DFT results

crystal & symmetry & case & method & remark & result & experiment \\
\hline
SrP2 & P21/c & - & HSE06 & - & theoretical smallest direct gap 1.510 eV & smallest direct gap = 1.5 eV (UV-vis spectroscopy) \\
Li2NiO3 & C2/m, no. 12 & - & PBEsol+U & - & theoretical smallest direct gap 1.700 eV & - \\
Mg2La3In4 & C2/m, no. 12 & neutral vacancy on the Mg sublattice, 36 atoms/cell & HSE06 & - & density of states within about 0.4 eV of the Fermi level 0.507 states/eV per atom & - \\
ordered Hg0.125Zn0.875S & P3m1, no. 156 & neutral vacancy on the Zn sublattice (site 2 of 7), 48 atoms/cell & HSE06 & - & theoretical widest gap near the Fermi level 1.799 eV; theoretical gap between filled and empty levels 0.000 eV & - \\
CaCuZnAl & R3m & neutral Ca-on-Al antisite, 32-atom cell & r2SCAN+D4 & - & density of states within about 0.4 eV of the Fermi level 0.403 states/eV per atom & - \\
TaCoNi & I4mm & (100) surface, 6.2 Å film & PBEsol & - & density of states within about 0.2 eV of the Fermi level 0.960 states/eV per atom; spin polarisation near the Fermi level -14.52 %; largest spin moment on one atom 0.744 μB & - \\
Zr4RuAlC2 & P-6m2 & Ge substituting for C, 1 in 8 & PBEsol & - & density of states within about 0.4 eV of the Fermi level 0.575 states/eV per atom & - \\
AgGaP2S6 & C2, no. 5 & - & PBEsol+D3(BJ) & doubtful: it includes the strain energy of another functional's geometry & formation energy -0.41 eV/atom & - \\
Sc5AsTe5 & C2/m & Lu substituting for Sc (site 3 of 3), 1 in 20 & PBEsol & - & density of states within about 0.4 eV of the Fermi level 0.369 states/eV per atom & - \\
Ti2Co7 & Fmmm & (001) surface, 5.8 Å film & EAM (force field) & - & surface energy 1.68 J/m2 & - \\
Pb6Te3SeBr4 & P1, no. 1 & - & r2SCAN & - & hole mass (harmonic mean over directions) 0.397 m_e; energy of mixing from Pb3Te2Br2 and Pb3Se2Br2 in the C2/m structure 4.201 meV/atom & - \\
ScHfPd6 & P4/mmm, no. 123 & - & PBEsol & - & volume 15.4 Å³/atom & - \\
LaPt2Zn2 & I4/mmm, no. 139 & (100) surface plane, 6.0 Å slab & HSE06 & doubtful: it includes the strain energy of another functional's geometry & surface energy 1.19 J/m2 & - \\
Ti3AlO & Cmcm, no. 63 & (110) surface plane, 11.6 Å slab & PBEsol & - & work function 3.49 eV & - \\
ScInAl & P-6m2, no. 187 & - & N12 & - & density of states within about 0.2 eV of the Fermi level 0.427 states/eV per atom; mean Fermi velocity 4.862 10⁵ m/s & - \\
Hf3TaN4 & Pmm2, no. 25 & neutral interstitial C, 32 atoms/cell & r2SCAN+D3(BJ) & - & density of states within about 0.4 eV of the Fermi level 0.271 states/eV per atom & - \\
Ti5Al11 & Pmm2, no. 25 & substitutional Zn impurity at the Al site (site 2 of 11), with 9.09% zinc & HSE06 & - & density of states within about 0.4 eV of the Fermi level 0.479 states/eV per atom & - \\
γ-GaSe & - & substitutional Li impurity at the Se site (site 2 of 2), 1 out of 14 & HSE06+D3(BJ) & - & theoretical widest gap near the Fermi level 0.901 eV; theoretical gap between filled and empty levels 0.000 eV & undoped GaSe (R3m): band gap = 2.0 eV \\
ordered Ga0.25Al0.75As & P3m1, no. 156 & neutral vacancy on the As sublattice (site 4 of 8), 64 atoms/cell & BEEF-vdW & doubtful & net spin moment of the cell 1 μB & - \\
GaTeSiAs & P3m1 & - & SevenNet-0+D3(BJ) (machine-learned potential) & doubtful: it relaxed to a cell whose proportions differ from the given one's by over 8% & volume 25.5 Å³/atom & - \\
cubic BaSnO3 & Pm-3m & Cr substituting for Sn, 1 in 8 & LDA+U & - & net spin moment of the cell 2 μB; largest spin moment on one atom 2.388 μB & - \\
Mg2Al3GaTe8 & C2 & - & HSE06 & - & hole mass (harmonic mean over directions) 0.385 m_e; energy of mixing from MgGa2Te4 and MgAl2Te4 in the I-4 structure 0.667 meV/atom & - \\
ScNi2Sb & Fm-3m, no. 225 & (110) surface plane, 6.5 Å slab & LDA & - & surface energy 1.44 J/m2 & - \\
Si6CGe5 & C222, no. 21 & neutral vacancy on the Si sublattice (next to 4 Ge), 24 atoms/cell & HSE06 & - & theoretical gap between filled and empty levels 0.000 eV & - \\